CaN₂ in I4/mmm by r2SCAN+D3(BJ) => atomic volume 12.4 Å³/atom
CsBaBr₃ in I4/mcm by HISS => atomic volume 46.1 Å³/atom
MgHfPtZn in F-43m, biaxial ε∥ = +0.75%, (001) plane by MACE-MPA-0 (machine-learned potential) => atomic volume 17.4 Å³/atom
CuGaSeTe in I212121, +2.4% biaxial strain in the (100) plane by r2SCAN+rVV10+SOC => atomic volume 24.6 Å³/atom
SnPtS₂Te₂ in P3m1, biaxial ε∥ = -1%, (0001) plane by r2SCAN+D3(BJ) => atomic volume 25.1 Å³/atom
Cs₃K₂AgSb₂ in R-3m, biaxial ε∥ = -4.5%, (0001) plane by HSE06 => atomic volume 39.4 Å³/atom
LiIrBiAsO₆ in R3 by r2SCAN => atomic volume 12.3 Å³/atom
HfSbBi in P4/nmm by optB88-vdW => atomic volume 27.2 Å³/atom
ScRh₂Si₂ in I4/mmm by PBEsol => atomic volume 15.2 Å³/atom
ZrS₂Br₂ in C2/m, biaxial ε∥ = +2%, (001) plane by PET-OMat-S+D3(BJ) (machine-learned potential) => atomic volume 26.4 Å³/atom
TaWSe₃Te in P3m1, biaxial ε∥ = +1.5%, (0001) plane by r2SCAN+rVV10 => atomic volume 23.2 Å³/atom
Sb₃AlNAs₃ in Cm, biaxial ε∥ = +3%, (001) plane by SOGGA => atomic volume 24.1 Å³/atom
In₃Al₂AsSb₄ in R3m by PET-OMat-S (machine-learned potential) => atomic volume 32.5 Å³/atom
Ca2Au3Ga in Pmm2 by PET-OMat-S (machine-learned potential) => atomic volume 22.9 Å³/atom
CoGeN2 in P63/mmc by HSE06 => atomic volume 10.1 Å³/atom
chalcopyrite MgGeAs₂ by r2SCAN => atomic volume 24.7 Å³/atom
HfRhPt in P6₃/mmc by OFR2 => atomic volume 16.0 Å³/atom
PdCu6Ge in P-6m2 by r2SCAN+rVV10 => atomic volume 12.3 Å³/atom
InGa3Te2S2 in P3m1 by HSE06+D3(BJ) => atomic volume 25.6 Å³/atom
Heusler ScCo₂Sn by vdW-DF-C09 => atomic volume 14.4 Å³/atom; vs measured: volume = 14.81 Å³/atom (diffraction)
Ti₂Ni₂Cu₂InAl in P-4m2 by r2SCAN+rVV10 => atomic volume 13.5 Å³/atom
V₇Ge in Pm-3 by BEEF-vdW => atomic volume 13.5 Å³/atom
WAlO₄ in Cmmm, biaxial ε∥ = +2%, (001) plane by r2SCAN-L => atomic volume 10.3 Å³/atom; vs measured: unstrained WAlO4 (C2/m): volume = 9.78 Å³/atom (diffraction)
ZnPtO₃ in R3c by r2SCAN+D3(BJ) => atomic volume 10.5 Å³/atom
PbCdSnS3 in P3m1 by PBEsol => atomic volume 23.0 Å³/atom
Na₂BaP₂ in I4/mmm by vdW-DF-C09 => atomic volume 24.5 Å³/atom
Rh3Zn in P4/mmm by HSE06 => atomic volume 13.5 Å³/atom
BaSrAg₂S₂Se in Cm, at a pressure of 1 GPa by r2SCAN => atomic volume 26.4 Å³/atom
TiPtSi in F-43m, +2% biaxial strain in the (110) plane by PET-MAD-S 1.6 (machine-learned potential) => atomic volume 17.2 Å³/atom
Zr₃As in Pm-3n by PBEsol => atomic volume 19.6 Å³/atom
Sc₂ZnO₄ in R3m, at a pressure of 4 GPa by r2SCAN+D3(BJ) => atomic volume 11.8 Å³/atom
MoCr7 in I4/mmm, -2% biaxial strain in the (001) plane by SCAN+rVV10 => atomic volume 11.4 Å³/atom